First-principles data

1. zinc-blende gallium monophosphide: GW (G₀W₀@PBE) calculated smallest valence-to-conduction band gap at the same k-point 2.674 eV; vs experiment: smallest direct gap = 2.8 eV (zincblende, 0 K)
2. 6H-SiC in P63mc, started as P63mc (form 2): TPSS calculated smallest valence-to-conduction band gap at the same k-point 3.225 eV; vs experiment: SiC (cubic, F-43m): smallest direct gap = 6.0 eV (300 K)
3. Cs2LiLaI6 in Fm-3m: BLYP calculated smallest valence-to-conduction band gap at the same k-point 2.671 eV
4. Al<sub>2</sub>AsGa<sub>4</sub>P<sub>5</sub> in Cm, -2% biaxial strain in the (001) plane: HSE06@PBE calculated smallest valence-to-conduction band gap at the same k-point 2.162 eV
5. Ga2AlP2As in P3m1: HSE06@PBE calculated smallest valence-to-conduction band gap at the same k-point 2.312 eV
6. NaTaSO2 in P4/mmm, +1% biaxial strain in the (110) plane: HSE06@PBE calculated smallest valence-to-conduction band gap at the same k-point 2.553 eV
7. AlN<sub>3</sub>ScY in P3m1, +1% biaxial strain in the (0001) plane: GGA-PBE calculated smallest valence-to-conduction band gap at the same k-point 1.555 eV
8. AlBN<sub>2</sub> in P3m1, at 16 GPa: mBJ calculated smallest valence-to-conduction band gap at the same k-point 6.481 eV
9. Mg<sub>5</sub>O<sub>6</sub>Zn in Cmmm, at 2.5 GPa: HSE06@PBE calculated smallest valence-to-conduction band gap at the same k-point 5.756 eV
10. O<sub>8</sub>TiZr<sub>3</sub> in Amm2, -1.5% uniaxial strain along [100]: GGA-PBEsol calculated smallest valence-to-conduction band gap at the same k-point 2.799 eV
11. AuAsSSe in R3m, at 3 GPa: PBE0 calculated smallest valence-to-conduction band gap at the same k-point 2.610 eV
12. CdMg<sub>2</sub>O<sub>5</sub>Zn<sub>2</sub> in Imm2: DFT-LDA calculated smallest valence-to-conduction band gap at the same k-point 0.873 eV
13. In<sub>2</sub>SSe in P-6m2: HSE06@PBE calculated smallest valence-to-conduction band gap at the same k-point 1.092 eV
14. HgNPSi in P3m1, +0.75% uniaxial strain along [11-20]: HSE06+D3(BJ) calculated smallest valence-to-conduction band gap at the same k-point 0.890 eV
15. B20 osmium monosilicide: SCAN calculated smallest valence-to-conduction band gap at the same k-point 0.682 eV; vs experiment: band gap = 0.34 eV (direct)
16. AgHTa2O6 in R3: PBE0@PBE calculated smallest valence-to-conduction band gap at the same k-point 5.052 eV
17. NbO<sub>5</sub>Ta in I4mm: GGA-PBE calculated smallest valence-to-conduction band gap at the same k-point 1.214 eV
18. In2GaP3 in Imm2, +3.38% shear strain between [010] and [100]: GW (G₀W₀@PBE) calculated smallest valence-to-conduction band gap at the same k-point 1.489 eV
19. CaO<sub>6</sub>SrTi<sub>2</sub> in Cmmm, on the lattice of SrCaZr2O6: HSE calculated smallest valence-to-conduction band gap at the same k-point 3.139 eV
20. cuprite dicopper oxide: HSE06+D3(BJ) calculated smallest valence-to-conduction band gap at the same k-point 2.061 eV; vs experiment: band gap = 2.17 eV (cubic, 298 K)
21. ScTaO<sub>4</sub> (scandium orthotantalate) in P-4m2: HSE calculated smallest valence-to-conduction band gap at the same k-point 4.481 eV
22. MgO<sub>2</sub>Zn in Pmma, -2% biaxial strain in the (100) plane: DFT-LDA calculated smallest valence-to-conduction band gap at the same k-point 2.407 eV; vs experiment: MgO2Zn (alloy, P63mc): band gap = 4.5 eV (film)
23. AsBaLi in P-6m2, +1.2% biaxial strain in the (0001) plane: HSE calculated smallest valence-to-conduction band gap at the same k-point 1.222 eV
24. AlGaN<sub>2</sub> in P-6m2: HSE06@PBE calculated smallest valence-to-conduction band gap at the same k-point 3.097 eV